First-principles data

Q: What does r2SCAN0 give for silicon dioxide in I2₁2₁2₁?
A: The calculated E_g^dir is 9.00 eV and the calculated density is 2.52 g cm⁻³.
In the lab, SiO2 (P42/mnm) shows an optical gap of 8.75 eV (single crystal, 290 K, optical absorption threshold). In the lab, SiO2 (hexagonal quartz-like) shows a density of 2.65 g/cm³.

Q: What does r²SCAN give for Al1 Gd1 Pt1 in Pnma?
A: The heat of formation is -1.18 eV atom⁻¹.

Task: estimate the r2SCAN+D4 result for 2H-molybdenum(IV) telluride in P6₃/mmc.
Answer: calculated E_g^dir 1.08 eV
Experiment gives it a smallest direct gap of 1.06 eV (spectroscopic ellipsometry).

Q: What does r²SCAN give for F6 Rh1 Sr1 in R-3?
A: The heat of formation is -2.68 eV atom⁻¹.

Task: estimate the r²SCAN result for B3 C4 Y4 in P-1 (spin-restricted).
Answer: heat of formation -0.61 eV atom⁻¹

Task: estimate the r2SCAN+rVV10 result for scheelite europium(III) arsenate (remark: the magnetic order is undecided).
Answer: largest site-resolved magnetic moment 5.96 μ_B, saturation magnetisation μ_0M_s 0.00 T and energy of the lowest non-ferromagnetic order relative to the ferromagnetic state 0.0 meV per magnetic atom

Q: What does r²SCAN give for As4 Fe4 Li5 in P4mm?
A: The cell volume per atom is 15.5 A^3/atom.

Q: What does r²SCAN give for SrCu4Sb3 in P4/mmm?
A: The heat of formation is -0.24 eV atom⁻¹.

Task: estimate the r2SCAN+rVV10 result for Ag3 Bi1 I6 in C2/m.
Answer: net spin moment 0.00 μB per atom

Q: What does PBE give for GdCrO4 in I41/amd?
A: The heat of formation is -2.61 eV atom⁻¹.

Task: estimate the r²SCAN result for Si(BO3)Cl in P-1.
Answer: heat of formation -2.46 eV atom⁻¹

Q: What does r2SCAN+U give for manganese trifluoride in R-3?
A: The cell volume per atom is 13.4 A^3/atom.
As measured, MnF3 (C2/c) has a volume of 12.55 Å³/atom (diffraction).

Q: What does r²SCAN give for K3 O12 Ta2 W2 in P4/mmm?
A: The cell volume per atom is 12.8 A^3/atom.

Q: What does r²SCAN give for Co2 Ge3 Mn4 in Ima2?
A: The net spin moment is 1.09 μB per atom.

Q: What does r2SCAN+rVV10 give for ordered Mg₀.₅Cd₀.₅S in Cmmm?
A: The heat of formation is -1.18 eV atom⁻¹.

Q: What does r²SCAN give for B6 Cr12 La1 in C2/m?
A: The largest site-resolved magnetic moment is 0.87 μ_B, the saturation magnetisation μ_0M_s is 0.00 T and the magnitude of the spin polarization at the Fermi level is 0.0 %.